PET-MAD-S 1.6 (machine-learned potential) predicts that Al4PAs3 (Amm2) has an atomic volume of 22.3 Å³ per atom.
GFN1-xTB (tight binding) gives spinel MgGa2O4 an atomic volume of 11.0 Å³ per atom.
BLYP predicts that tetragonal TiO2 (P42/nmc, no. 137) (8 GPa) has an atomic volume of 10.0 Å³ per atom. In the lab, TiO2 (P42/mnm) at ambient pressure shows a volume of 10.38 Å³/atom (diffraction).
PBEsol predicts that cubic Cs2PtI6 (Fm-3m, no. 225) ((001) in-plane biaxial strain of +1.2%) has an atomic volume of 40.4 Å³ per atom. In experiments on unstrained Cs2PtI6 (Fm-3m), the volume is 38.59 Å³/atom (diffraction).
PET-OMat-S (machine-learned potential) gives monoclinic Ti3SiO8 (C2/m, no. 12) ((001) in-plane biaxial strain of +0.8%) an atomic volume of 10.1 Å³ per atom.
PET-MAD-S 1.6 (machine-learned potential) predicts that monoclinic Cu6SnMoS8 (Pm, no. 6) has an atomic volume of 18.8 Å³ per atom.
PBE predicts that trigonal IrRh2 (P-3m1, no. 164) ((0001) in-plane biaxial strain of -1.6%) has an atomic volume of 13.9 Å³ per atom.
rVV10 gives Sn4Ge2Se3Te3 (P2/m) (at 2 GPa) an atomic volume of 28.5 Å³ per atom.
PBEsol predicts that MoCrC2 (P63/mmc) (-0.5% biaxial strain in the (0001) plane) has an atomic volume of 9.1 Å³ per atom.
PBE predicts that monoclinic SiGe (C2/c, no. 15) has an atomic volume of 21.9 Å³ per atom.
SCAN gives monoclinic PtPdGeSi (Pm, no. 6) an atomic volume of 15.3 Å³ per atom.
PBE gives orthorhombic Ta3CN2 (Amm2, no. 38) ((010) in-plane biaxial strain of +0.5%) an atomic volume of 11.7 Å³ per atom.
PBEsol gives trigonal ZrTaNb4N6 (P3m1, no. 156) ((0001) in-plane biaxial strain of +0.75%) an atomic volume of 10.7 Å³ per atom.
LDA predicts that trigonal InGaSSe (P3m1, no. 156) ((0001) in-plane biaxial strain of +3.6%) has an atomic volume of 24.9 Å³ per atom.
PBE+D3(BJ) predicts that monoclinic InTaS2Se2 (Pm, no. 6) has an atomic volume of 23.4 Å³ per atom.
PBEsol gives orthorhombic Cu2AlGaO4 (Imm2, no. 44) an atomic volume of 10.4 Å³ per atom.